## LuScCu2O2Te2 [P4mm]
MACE-MPA-0 (machine-learned potential) results
elastic tensor component C<sub>11</sub>: 124.9 GPa
elastic tensor component C<sub>12</sub>: 30.32 GPa
elastic tensor component C<sub>13</sub>: 38.79 GPa
elastic tensor component C<sub>33</sub>: 89.31 GPa
elastic tensor component C<sub>44</sub>: -1.60 GPa

## NbS<sub>2</sub>Se<sub>3</sub>Sn<sub>3</sub> [P3m1]
r2SCAN+rVV10 results
mass per unit volume: 5.650 g/cm^3
mean NN distance: 2.612 Å
lattice parameter a: 3.638 Å
cell length c: 19.23 Å
⟨d⟩ from the Nb site to its 3 NNs: 2.563 Å

## SrSc<sub>2</sub>O<sub>4</sub> (strontium scandate) [Ama2]
DFT-HSE06 results
remark: doubtful: it includes the strain energy of another functional's geometry
heat of formation: -3.32 eV per atom

## BiBr<sub>6</sub>KNa<sub>2</sub> [R3], biaxial ε<sub>∥</sub> = +0.8%, (0001) plane
HISS results
lowest Γ-point phonon frequency excluding acoustic modes (imaginary reported as negative): 43.73 cm⁻¹

## ordered PbS<sub>0.4</sub>Te<sub>0.6</sub> [C2/m]
TPSS results
remark: doubtful
conduction-band effective mass: 0.14 m0

## TeO3 [R-3c], -1.5% biaxial strain in the (11-20) plane
DFT-PBEsol results
V/N: 11.4 A^3/atom
experiment: unstrained TeO3 (R-3c): volume = 11.27 Å³/atom (diffraction)

## SrZrO3 [P21/m]
DFT-HSE06 results
calculated band-gap energy: 5.24 eV

## GaMgRhTi [F-43m]
DFT-r2SCAN results
heat of formation: -0.58 eV per atom

## Be<sub>3</sub>Se<sub>4</sub>Zn [P-43m], at 10 GPa
DFT-PBEsol results
remark: without LO-TO splitting
highest-frequency Γ mode without LO–TO splitting: 624 cm⁻¹

## NbPt<sub>3</sub>Se<sub>2</sub>Te<sub>6</sub> [P3m1]
r2SCAN+rVV10+SOC results
V/N: 25.0 A^3/atom

## Au<sub>2</sub>BaGa<sub>2</sub>Hf [P-6m2]
PET-OMat-S (machine-learned potential) results
heat of formation: -0.60 eV per atom

## I<sub>2</sub>OSr<sub>2</sub> [Ibam]
DFT-PBEsol results
V/N: 30.7 A^3/atom
experiment: volume = 31.09 Å³/atom (173 K, diffraction)

## CsLiS [R-3m]
DFT-HSE06 results
calculated min. direct gap: 1.891 eV

## ordered Ta<sub>0.5</sub>Nb<sub>0.5</sub>As<sub>2</sub> [Cm], +3% uniaxial strain parallel to [001]
WC results
V/N: 18.1 A^3/atom

## Ba<sub>2</sub>Rh [P-3m1]
PET-OMAD-S (machine-learned potential) results
lowest Γ-point phonon frequency excluding acoustic modes (imaginary reported as negative): 55.98 cm⁻¹

## Hf2Nb4CN5 [P3m1]
DFT-PBEsol results
B<sub>0</sub>: 306 GPa

## MnPt<sub>2</sub>Ti [I4/mmm]
HISS results
V/N: 15.1 A^3/atom

## Mo<sub>2</sub>Se<sub>8</sub>Zr [P-3m1]
HSE06+D3(BJ) results
calculated band-gap energy: 0.51 eV

## HIOZr [R-3m], at 2 GPa
r2SCAN+D3(BJ)-ATM results
V/N: 15.4 A^3/atom

## Al<sub>2</sub>GaInSb<sub>4</sub> [I-4]
DFT-r2SCAN results
calculated band-gap energy: 0.97 eV

## BaO<sub>10</sub>Si<sub>2</sub>Sr<sub>5</sub> [Fmm2], biaxial ε<sub>∥</sub> = -1.2%, (001) plane
GW (G0W0@r2SCAN) results
calculated band-gap energy: 5.68 eV

## InSTi<sub>2</sub> [R3m]
DFT-PBEsol results
lowest Γ-point phonon frequency excluding acoustic modes (imaginary reported as negative): 90.03 cm⁻¹

## Nb<sub>2</sub>TaVW<sub>2</sub> [Cmmm]
DFT-r2SCAN results
mass per unit volume: 13.22 g/cm^3
mean NN distance: 2.726 Å
lattice parameter a: 3.213 Å
lattice parameter b: 4.592 Å
cell length c: 13.37 Å
⟨d⟩ from the V site to its 8 NNs: 2.739 Å

## Re3Si [Pm-3n]
DFT-r2SCAN results
density of electronic states g(E) within roughly 0.2 eV on either side of the Fermi level: 0.877 states/eV per atom